Calculated properties

## RbHPO3F (P21/c)
r²SCAN results
r2SCAN band gap without spin-orbit coupling: 6.02 eV

## CaMg3GeN4 (Cm)
r²SCAN results
r2SCAN band gap without spin-orbit coupling: 1.61 eV

## Bi2SeS2 (Immm)
r²SCAN results
r2SCAN band gap without spin-orbit coupling: 1.07 eV

## YbHAt (P4/nmm)
r²SCAN results
r2SCAN band gap without spin-orbit coupling: 0.46 eV

## KGe2N3 (Cmc21)
r²SCAN results
r2SCAN band gap without spin-orbit coupling: 2.29 eV

## potassium hexaiodotellurate(IV) (P21/c)
r²SCAN results
r2SCAN band gap without spin-orbit coupling: 1.83 eV
experiment: optical gap 1.38 eV (optical)

## ZrCuSiAs-type LaZnAsO (P4/nmm)
r²SCAN results
r2SCAN band gap without spin-orbit coupling: 0.88 eV
experiment: band gap 1.5 eV (tetragonal ZrCuSiAs-type, quoted from earlier work)

## La2ZnNiO6 (C2/m)
r²SCAN results
r2SCAN band gap without spin-orbit coupling: 1.15 eV

## Rb2Sr2WO6 (C2/m)
r²SCAN results
r2SCAN band gap without spin-orbit coupling: 3.66 eV

## C12H13BN8 (P21)
r²SCAN results
r2SCAN band gap without spin-orbit coupling: 4.28 eV

## Fr3PaSe4 (Cmmm)
r²SCAN results
r2SCAN band gap without spin-orbit coupling: 1.30 eV

## BeSnP2 (I-42d)
r²SCAN results
r2SCAN band gap without spin-orbit coupling: 1.21 eV